Benchmark for Ti6Ge5 (Ibam)

Volume
- calculated, the learned potential PET-MAD, at its own relaxed structure and not DFT's: 15.89 Å³/atom
- calculated, DFT-r2SCAN: 15.86 Å³/atom
- calculated, r2SCAN+rVV10: 15.73 Å³/atom
- calculated, DFT-PBEsol: 15.5 Å³/atom
- calculated, DFT (LDA): 15.06 Å³/atom
- calculated, the RPA on the volume (on r2SCAN's orbitals): 15.87 Å³/atom
- measured: 16.00 Å³/atom (diffraction)

Formation energy
- calculated, the learned potential PET-MAD, at its own relaxed structure and not DFT's: -0.731 eV/atom
- calculated, r2SCAN+rVV10: -0.738 eV/atom
- calculated, DFT-r2SCAN: -0.708 eV/atom
- calculated, DFT-PBEsol: -0.745 eV/atom
- calculated, DFT (LDA): -0.759 eV/atom
- measured: -772 kJ/mol, or -0.727 eV per atom (formation enthalpy, give or take 0.052, by the third law with an estimated entropy, at 298 K, by Knudsen effusion mass spectrometry)
- measured: -771.1 kJ/mol, or -0.7265 eV/atom (formation enthalpy, powder, 298 K, Knudsen effusion mass spectrometry)